First-principles data

According to DFT (PBEsol), cubic ordered Zn0.5Cd0.5Al2O4 [F-43m] has a cell volume per atom of 10.1 Å³ per atom.
According to DFT (PBEsol), a Cd atom occupying an Al lattice site (next to 11 Al and 4 Cu) in orthorhombic AuCuAl4 [Cmme] (3.12% Cd-doped) has a unit cell dimension a of 5.168 Å, a cell parameter along the b axis of 8.587 Å, a c lattice constant of 8.683 Å, an average nearest-neighbor distance at the 15-coordinate dopant site of 2.997 Å and a volume change per atom of 0.687 %.
According to DFT (PBE), a neutral O vacancy (next to 3 Mg and 1 Zn) in MgZnO2 [P3m1] (36-atom cell) has an average nearest-neighbor outward relaxation at the defect site of -0.057 Å and a largest displacement magnitude among host-lattice atoms of 0.318 Å.
According to DFT (r2SCAN), the (010) face of orthorhombic BaCl2 (7.0 Å thick) has an ionization energy of 7.30 eV.
At the DFT (PBEsol) level, a film, in (100) orientation, of CeFeSi (about 8 Å thick, orientation given in the ordered crystal's axes, with aluminum in place of the outermost silicon) shows a density of states N(E) averaged over approximately EF ± 0.2 eV of 1.331 states/eV per atom.
According to PBE0@PBE, the (10-10) face of α-GaN (8.3 Å thick) has a conduction band minimum below the vacuum level of 3.35 eV. As measured, it has an electron affinity of 4.06 eV ((10-10) face, scanning tunnelling spectroscopy in vacuum).
At the MACE-MPA-0 (machine-learned potential) level, the (010) face of monoclinic ordered Sn0.5Ge0.5O2 [P2_1/c] (4.9 Å thick) shows a γ_surf of 1.07 J/m².
At the DFT (PBEsol) level, the (11-20) surface of LaLuO3 [P3m1] (7.5 Å film) shows an ionization energy of 4.07 eV.
According to PBE+D3(BJ), a sheet of WMoS2Te2 [Pm] (1 layer) (remark: doubtful) has a conduction band minimum below the vacuum level of 4.84 eV.
At the PET-OMat-S (machine-learned potential) level, monoclinic Fe2PtNi [C2/m] shows an incompressibility of 167 GPa.
According to PBE+D3, a 2D slab of monoclinic Bi3SbTe6 [Pm] (1 ML) has a calculated smallest direct gap of 1.192 eV.
According to DFT (PBE), the (100) face of D023 ZrAl3 [I4/mmm] (8.0 Å thick) has a work function of 4.24 eV. As measured, ZrAl3 (phase not stated) has a work function of 3.31 eV (1400 K, approximate).
According to DFT (PBE), the (100) surface of HfZrO4 [Pmmn] (7.1 Å film) (remark: doubtful: it includes the strain energy of another functional's geometry) has a γ_surf of 0.94 J/m².
According to HSE06@PBE, the (101) face of TlSe-type TlInSe2 (10.4 Å thick) has a calculated band gap of 1.84 eV. Experimentally, bulk TlInSe2 (I4/mcm) has a band gap of 1.12 eV (thermal gap from electrical transport).
According to PET-OMat-S (machine-learned potential), orthorhombic Cd3SeS2 [Cmc2_1] has an E_form of -0.64 eV per atom.
According to PET-OMat-S (machine-learned potential), trigonal Cd2HgSe2S [P3m1] has an elastic constant C44 of 13.62 GPa, a frequency of the highest optical mode at Γ in the computed cell of 263.2 1/cm, a formation energy referenced to the P3m1 phases of Cd2HgS3 and Cd2HgSe3 of -1.495 meV/atom, a ν_VRH of 0.347, a longitudinal sound velocity vl (polycrystalline) of 3.351 km/s and an isotropic aggregate VS of 1.624 km/s.
At the SevenNet-0 (machine-learned potential) level, a neutral In vacancy in InGaTe2 [R-3m] (28-atom cell, from the pure elements) shows an energy of formation of 0.73 eV.
At the DFT (PBEsol) level, rock-salt InAs [Fm-3m] shows a cell volume per atom of 22.5 Å³ per atom. As measured, InAs (F-43m) has a volume of 27.79 Å³/atom (diffraction).
According to DFT (PBEsol), tetragonal HfTi2N3 [I4/mmm] has a unit cell dimension a of 3.059 Å and a c lattice constant of 12.98 Å.
According to DFT (PBE), the (010) face of monoclinic ordered GaP0.25As0.75 [Cm] (10.1 Å thick) has a conduction band minimum below the vacuum level of 4.12 eV.
At the DFT (r2SCAN) level, the (010) face of α-SnS [Pnma] (8.1 Å thick) (remark: doubtful: it includes the strain energy of another functional's geometry) shows a γ_surf of 0.39 J/m².
According to DFT (PBEsol), a B atom occupying an O lattice site (next to 1 Li and 2 Os) in rhombohedral LiOs2AgO6 [R32] (site fraction 1/24) has a substitutional energy of 3.50 eV.
At the DFT (PBEsol) level, monoclinic Nb2WMo2 [C2/m] shows a shortest interatomic distance of 2.689 Å.
According to DFT (PBEsol), the (110) face of body-centered cubic Nb (4.6 Å thick) has a work function of 4.54 eV. As measured, it has a work function of 4.63 eV ((110) face).